{"compound": "Al3As2GaSb2", "space_group": "Pmm2", "method": "DFT (PBEsol)", "mh* (harmonic average over directions) [m_0]": 0.142, "polycrystalline shear modulus in the Voigt-Reuss-Hill approximation [GPa]": 33.81, "Hill Young's modulus EH [GPa]": 85.66, "ω_max(Γ) of the simulation cell [cm⁻¹]": 348.9, "isotropic Poisson ratio (VRH)": 0.267, "Vickers hardness HV from an empirical formula [GPa]": 5.106}
{"compound": "Al3BIn2N6", "space_group": "P1", "method": "PBE+D3(BJ)", "remark": "doubtful: it includes the strain energy of another functional's geometry", "ΔEf [eV per atom]": -0.87}
{"compound": "α-GaGeTe", "system": "atomically thin sheet, 1-layer-thick film", "method": "DFT-LDA", "VBM depth below vacuum [eV]": 5.06}
{"compound": "anatase IrO2", "space_group": "I41/amd", "system": "(001) surface, 9.6 Å film", "method": "MACE-MPA-0 (machine-learned potential)", "specific surface energy [J m-2]": 1.36}
{"compound": "Sc2In2AlN5", "space_group": "Imm2", "method": "DFT (PBE)", "average volume per atom [Å3/atom]": 11.6}
{"compound": "GeSb4Se8Sn", "system": "atomically thin sheet", "method": "DFT (PBE)", "remark": "doubtful", "VBM depth below vacuum [eV]": 5.42}
{"compound": "Co2CrSi", "space_group": "Fm-3m", "system": "As substituting for Si, 1 in 8", "method": "DFT (PBE)", "DOS within ~0.4 eV of EF [states/eV per atom]": 0.610, "net spin magnetisation per cell [μ_B]": 33, "largest atomic spin magnetic moment [μ_B]": 2.039}
{"compound": "AlNb6Sb", "space_group": "Pm-3", "system": "neutral Nb-on-Sb antisite, 32-atom host supercell, chemical potentials taken from the elemental phases", "method": "DFT (PBE)", "E_f [eV]": 0.68}
{"compound": "HfPtSSe3", "space_group": "Pm", "method": "PBE+D3(BJ)", "remark": "doubtful", "polycrystalline shear modulus in the Voigt-Reuss-Hill approximation [GPa]": 24.92, "Hill Young's modulus EH [GPa]": 59.90, "isotropic Poisson ratio (VRH)": 0.202}
{"compound": "Mo2Te8TiV", "space_group": "Pm", "system": "atomically thin sheet, 2 monolayers", "method": "DFT-LDA", "DOS within ~0.2 eV of EF [states/eV per atom]": 0.530}
{"compound": "Al3Cu", "space_group": "Pm-3m", "method": "DFT (PBEsol)", "polycrystalline shear wave velocity [km s⁻¹]": 3.124, "Debye temperature from elastic wave velocities [K]": 424.9}
{"compound": "SbSeI", "space_group": "Pnma", "system": "Br substituting for I, 1 in 8", "method": "PBE+D3(BJ)", "a [Å]": 8.608, "b-axis length [Å]": 4.095, "unit cell dimension c [Å]": 10.36, "average nearest-neighbor distance at the 2-coordinate dopant site [Å]": 2.978, "volumetric strain based on volume per atom [%]": -0.901}
{"compound": "fluorite-type CoSi2(111) slab", "system": "6.1 Å thick layer", "method": "DFT (PBEsol)", "specific surface energy [J m-2]": 1.65}
{"compound": "InLiSe2(010) slab", "space_group": "Pna2_1", "system": "17.1 Å thick layer", "method": "PBE0@PBE", "calculated direct gap Eg,dir [eV]": 3.258, "experimental value": "bulk InLiSe2 (Pna21): band gap 2.8 eV (295 K, optical absorption)"}
{"compound": "Au2O4Sr", "space_group": "I4_1/a", "system": "neutral Sr vacancy defect, 28-atom host supercell, chemical potentials taken from the elemental phases", "method": "optB88-vdW", "remark": "doubtful: it includes the strain energy of another functional's geometry", "E_f [eV]": 10.83}
{"compound": "Mg5S3Te2(100) slab", "space_group": "I-4m2", "system": "6.4 Å thick layer", "method": "DFT (PBE)", "⟨dNN⟩ [Å]": 2.519, "film thickness (nucleus to nucleus) [Å]": 5.005, "separation of the closest pair of atoms [Å]": 2.412}
{"compound": "GeSiTi", "space_group": "Fdd2", "method": "CHGNet 0.3.0 (machine-learned potential)", "average volume per atom [Å3/atom]": 15.2}
{"compound": "PtSiSr(001) slab", "space_group": "P2_13", "system": "9.8 Å thick layer", "method": "DFT (PBE)", "work function [eV]": 3.34}
{"compound": "Ga2InP3(110) slab", "space_group": "Cmc2_1", "system": "11.7 Å thick layer", "method": "PBEsol+D3", "VBM depth below vacuum [eV]": 5.24}
{"compound": "CaH2O2", "space_group": "P-3m1", "system": "sheet, 1 layer", "method": "PBE0@PBE", "E_vac − E_CBM [eV]": 0.65}
{"compound": "ScIn3O6", "space_group": "Pc", "method": "HSE06 hybrid DFT", "remark": "doubtful: it includes the strain energy of another functional's geometry", "mixing enthalpy with respect to Pbcn In2O3 and Pbcn Sc2O3 [meV atom⁻¹]": 8.942}
{"compound": "CuPt-ordered AsIn2Sb", "space_group": "R3m", "method": "r2SCAN meta-GGA", "average volume per atom [Å3/atom]": 31.8}
{"compound": "Bi2MgO6(100) slab", "space_group": "P4_2/mnm", "system": "7.3 Å thick layer", "method": "DFT-LDA", "remark": "doubtful: it includes the strain energy of another functional's geometry", "specific surface energy [J m-2]": 1.29}
{"compound": "Al3GaSb3Bi", "space_group": "Pmm2", "system": "Si substituting for Al (next to 1 Bi and 3 Sb), 1 in 12", "method": "r2SCAN meta-GGA", "remark": "doubtful", "substitutional energy [eV]": 1.51}